DFT results

Within SevenNet-0 (machine-learned potential), TiO2-II (space group Pbcn) (-1% uniaxial strain along [010]) is found to have a V/N of 10.5 Å³ per atom. Experiment gives unstrained TiO2 (P42/mnm) a volume of 10.41 Å³/atom (diffraction).